Computed values

Task: estimate the GLLB-SC result for Mo₂S₃Se₅W₂ [No. 156].
Answer: mean electron effective mass 0.61 electron masses

Task: estimate the PBE result for CuPt₃ [No. 47].
Answer: lattice constant a 2.766 Å, lattice constant b 3.916 Å, lattice constant c 5.485 Å, density 18.14 g/cm³, mean distance to the nearest neighbour 2.710 Å and shortest distance from Cu to its first shell of neighbours 2.742 Å

Q: What does PET-OMAD-S+D3(BJ) (machine-learned potential) give for 6H-cadmium diiodide [No. 164] (ε_biax = +1.5% in the (0001) plane) (remark: without LO-TO splitting)?
A: The highest zone-center phonon frequency is 147 cm⁻¹.

Q: What does PBE0@PBE give for an isolated sheet of hafnium nitride bromide (HfNBr)?
A: The electron affinity is 3.14 eV.

Task: estimate the PBEsol result for Al₂O₅Sn [No. 62].
Answer: density 4.476 g/cm³, mean distance to the nearest neighbour 1.808 Å, lattice constant a 7.876 Å, lattice constant b 6.201 Å, lattice constant c 7.676 Å and mean distance from the Sn site to its 4 nearest neighbours 1.974 Å

When unstrained NbN (Fm-3m) is measured, the shear modulus is 165 GPa (Voigt average of elastic constants measured by neutron scattering), the C11 is 608 GPa (295 K, neutron scattering), the C12 is 134 GPa (295 K, neutron scattering) and the C44 is 117 GPa (295 K, neutron scattering). When unstrained NbN (cubic, Fm-3m) is measured, the Young's modulus is 360 GPa (298 K).
Task: estimate the optB88-vdW result for niobium(III) nitride (NbN) [No. 225] (fixed ZrN cell).
Answer: density of states within about 0.2 eV of the Fermi level 0.573 states/eV per atom, shear modulus (Hill average) 86.82 GPa, Young's modulus (Hill average) 224.2 GPa, elastic constant C11 359.5 GPa, elastic constant C12 88.86 GPa and elastic constant C44 64.00 GPa

In experiments on unstrained MgO (rock salt, Fm-3m), the band gap is 7.83 eV.
Task: estimate the GW (G0W0@PBE) result for magnesium monoxide (MgO) [No. 225] ((111)-plane biaxial strain: +2.4%, cell clamped out of plane).
Answer: calculated smallest direct gap 6.216 eV

Q: What does PET-OMAD-S+D3(BJ) (machine-learned potential) give for Mo4S5Se3 [Pm]?
A: The volume is 17.3 Å³ per atom.

When SrMnO3 (P63/mmc) at ambient pressure is measured, the volume is 11.64 Å³/atom (diffraction).
Q: What does r2SCAN give for cubic perovskite strontium manganese trioxide (4.5 GPa)?
A: The volume is 10.7 Å³ per atom.

Q: What does PET-OMAD-S (machine-learned potential) give for Ge₂TiZr [No. 65] (5 GPa)?
A: The volume is 16.4 Å³ per atom.

Measurements on YS (Fm-3m) find a volume of 20.65 Å³/atom (diffraction).
Q: What does MACE-MPA-0 (machine-learned potential) give for B1 yttrium monosulphide?
A: The volume is 21.3 Å³ per atom.

Q: What does PBEsol give for Br₂Cl₃Cs₅ [No. 65]?
A: The lattice constant a is 5.875 Å, the lattice constant b is 29.26 Å, the lattice constant c is 4.147 Å, the density is 4.335 g/cm³, the mean distance to the nearest neighbour is 3.559 Å and the shortest distance from Cl to its first shell of neighbours is 3.512 Å.